Calculated properties

Calculations on Ca$_{2}$SrBaO$_{2}$Se$_{2}$ in P3m1, trigonal (cell parameters taken from BaSrCa$_{2}$O$_{2}$S$_{2}$) with HSE06 (remark: without LO-TO splitting) yield a highest zone-center phonon of 586 cm-1.

Calculations on ScLiK$_{2}$I$_{6}$ in I4/m, tetragonal with PBEsol (remark: doubtful) yield a hole mass (harmonic mean over directions) of 0.916 m_e.

With PBEsol, we obtain for Tl$_{2}$YLaTe$_{2}$S$_{2}$ in P2/m, monoclinic a bulk modulus of 36 GPa.

With LDA, we obtain for Nb$_{3}$W$_{2}$C$_{5}$ in P-6m2, hexagonal a volume of 10.8 Å³/atom.

Calculations on IrBa$_{2}$O$_{4}$ in I4/mmm, tetragonal with HSE12+SOC yield a theoretical band gap of 0.00 eV. When IrBa2O4 (I4/mmm) is measured, the band gap is 0.11 eV (film, 295 K, optical absorption edge).

Calculations on Sr$_{2}$LiAsO in P4/mmm, tetragonal with rMS-RPBEl yield a formation energy of -1.59 eV/atom.

Calculations on coloradoite (HgTe) ((110)-plane biaxial strain: +1%) with PBEsol+SOC yield an energy relative to the unstrained cell of 1.334 meV/atom and a mean in-plane stress, positive in tension of 0.667 GPa.

Calculations on AlGa$_{4}$BN$_{2}$As$_{4}$ in Cm, monoclinic with r2SCAN yield a formation energy of -0.15 eV/atom.

With rev-vdW-DF2, we obtain for InSnSb in P3m1 an elastic constant C13 of 28.44 GPa, an elastic constant C33 of 46.22 GPa, an elastic constant C44 of 27.16 GPa, a Poisson's ratio (Hill average) of 0.259, a longitudinal speed of sound in a polycrystal of 3.022 km/s and a transverse speed of sound in a polycrystal of 1.723 km/s.

Calculations on B2NP in P3m1 with revM11 yield a theoretical band gap of 5.50 eV.

With HSE12, we obtain for YAu in Cmcm a volume of 24.0 Å³/atom. As measured, YAu (Pm-3m) has a volume of 22.54 Å³/atom (diffraction).

With PET-OMat-S (machine-learned potential), we obtain for Ti3Ni3GeSi2 in P-62m a shear modulus (Hill average) of 79.72 GPa, a Young's modulus (Hill average) of 205.1 GPa, an elastic constant C11 of 249.6 GPa, an elastic constant C12 of 96.42 GPa, an elastic constant C13 of 130.7 GPa and an elastic constant C33 of 223.5 GPa.